Crystal  Space group  System  experiment  Theory  Remark  Result
Mo3ReS6Te2  Pmm2  neutral S vacancy defect (site 3 of 3), 24-atom cell  -  r²SCAN+D3(BJ)  -  N(E) within ~0.4 eV of E_F 0.324 states/eV per atom
intermetallic Pt2Cu  Pnma  -  -  PET-OMAD-S (machine-learned potential)  -  average volume per atom 14.0 Å³/atom
intermetallic Co2Pt4CuAl  Cm  -  -  DFT (PBEsol)  -  N(E) within ~0.2 eV of E_F 1.003 states/eV per atom; spin polarisation in the vicinity of the Fermi level -53.39 %; maximum site-projected spin moment 1.756 μ_B
intermetallic MgZnGa(100) slab  C2/m  11.3 Å film  -  HSE06 hybrid DFT  -  N(E) within ~0.2 eV of E_F 0.267 states/eV per atom
Hf2MoN3 (hafnium molybdenum nitride)  P-6m2  O replacing N (site 3 of 3), 1 in 24  -  DFT-LDA  -  N(E) within ~0.4 eV of E_F 0.523 states/eV per atom
Cd2SeTe  P3m1  S replacing Te, 1 in 9  -  DFT-LDA  doubtful: it includes the strain energy of another functional's geometry  substitutional energy -0.62 eV
Li4TeO5  P-1  Mg replacing Li (site 2 of 5), 1 in 16  -  HSE06 hybrid DFT  -  substitutional energy 0.61 eV
intermetallic Sc4AgCu2Al  R-3m  neutral Sc vacancy defect (8-fold site), 32-atom cell  -  DFT (PBEsol)  -  N(E) within ~0.4 eV of E_F 0.816 states/eV per atom
HfZr2S5Te  P1  -  -  CAM-B3LYP  -  calculated band gap 3.99 eV
Pt  Fm-3m  substitutional Ir, 1 in 27  -  HSE06 hybrid DFT  -  N(E) within ~0.4 eV of E_F 1.208 states/eV per atom
Lu2Au2Sn  P42/mnm  (100) surface, 11.6 Å film  -  DFT (PBEsol)  -  N(E) within ~0.2 eV of E_F 0.580 states/eV per atom
ScAgP2Se6  P-31c  two-dimensional crystal, 4 layers  -  r²SCAN+D3(BJ)-ATM  -  ionisation energy 5.88 eV
intermetallic Ba2Pd3Ga4Sn  C222  Zn replacing Ga (site 1 of 3), 1 in 12  -  rev-vdW-DF2  doubtful: a reported test of magnetic order or of stability may not show what is said of it  N(E) within ~0.4 eV of E_F 0.513 states/eV per atom
In4GaAlSb6 (indium gallium aluminum antimonide)  Pmm2  Cd replacing In (site 2 of 4), 1 in 8  -  SevenNet-0 (machine-learned potential)  -  substitutional energy 0.04 eV
intermetallic Ca3Mg4Y2  P-3m1  -  -  r2SCAN meta-GGA  -  a 5.553 Å; unit-cell parameter c 10.35 Å; density ρ 2.376 g/cm3; mean nearest-neighbour distance 3.288 Å; smallest interatomic separation 3.247 Å
KBiSeTe  R3m  -  -  PET-OMAD-S (machine-learned potential)  -  average volume per atom 32.9 Å³/atom
BaPbTi2O6 (barium lead titanium oxide)  Amm2  neutral Ti vacancy defect, 30-atom cell  -  HSE06 hybrid DFT  -  calculated energy gap between occupied and unoccupied states 1.308 eV
intermetallic TaMn2Co3(010) slab  Cmmm  6.2 Å film  -  DFT (PBEsol)  -  net magnetization 1.37 μB per atom
KZn4P3 (potassium zinc phosphide)  R-3m  (11-20) surface, 4.0 Å film  -  r²SCAN+rVV10  -  calculated band gap 2.09 eV
orthorhombic CuGeO3  Pmma  Bi substituting for Ge, 25% Bi  undoped CuGeO3 (orthorhombic chain germanate, Pmma): band gap = 3.5 eV (optical absorption)  r²SCANh  not the ground state; doubtful: the moment doesn't fit the electron count, so bands are partly filled on this k-mesh  calculated width of the largest electronic gap close to E_F 0.273 eV; calculated energy gap between occupied and unoccupied states 0.000 eV; total magnetic moment per cell 3.498 μ_B; maximum site-projected spin moment 0.707 μ_B
rhombohedral BaBiO3  -  Sr replacing Bi (site 2 of 2), 1 in 8  -  optB86b-vdW  doubtful: it includes the strain energy of another functional's geometry  substitutional energy -2.81 eV
B2 NiAl  Pm-3m  W substituting for Ni, 1 in 16  -  vdW-DF-cx  -  N(E) within ~0.4 eV of E_F 0.481 states/eV per atom
La2Sb (lanthanum antimonide)  I4/mmm  (100) surface, 6.9 Å film  -  WC  -  N(E) within ~0.2 eV of E_F 1.506 states/eV per atom
SrMnSi (strontium manganese silicide)  -  (100)-oriented slab, about 10 Å thick (on the ordered crystal's own axes), with Ca for the outermost Sr  -  PBEsol+DMFT  -  largest local d moment surviving at long times in the paramagnet 2.453 μ_B; largest unscreened (instantaneous) d-shell local moment 2.852 μ_B
intermetallic Ir2CoAl4  R-3m  neutral antisite Ir on the Al sublattice (13-fold site), 28-atom cell, from the pure elements  -  PET-OMat-S (machine-learned potential)  -  defect formation enthalpy ΔH_f 2.08 eV
intermetallic Nb2Ru3Sn2  R3m  neutral Sn vacancy defect (13-fold site), 28-atom cell, from the pure elements  -  HSE06 hybrid DFT  doubtful: it includes the strain energy of another functional's geometry  defect formation enthalpy ΔH_f 5.42 eV
Sc6O5 (scandium oxide)  C2/m  (010) surface, 14.1 Å film  -  HSE06 hybrid DFT  -  calculated band gap 0.00 eV
intermetallic LiZrNiIn  F-43m  neutral In vacancy defect, 32-atom cell  -  DFT (PBEsol)  -  total magnetic moment per cell 1.074 μ_B; maximum site-projected spin moment 0.098 μ_B
RbSb (rubidium antimonide)  P2_12_12_1  (001) surface, 19.1 Å film  -  HSE06 hybrid DFT  -  electron affinity 1.20 eV
Sc2Te3  C2/c  -  -  N12  -  N(E) within ~0.2 eV of E_F 0.055 states/eV per atom
Zr2PdSi2 (zirconium palladium silicide)  Immm  neutral Si vacancy defect, 35-atom cell  -  DFT (PBEsol)  -  N(E) within ~0.4 eV of E_F 0.641 states/eV per atom
half-Heusler TiPtGe  F-43m  Rh substituting for Ge, 1 in 8  -  B1WC  doubtful  total magnetic moment per cell 0.250 μ_B; maximum site-projected spin moment 0.178 μ_B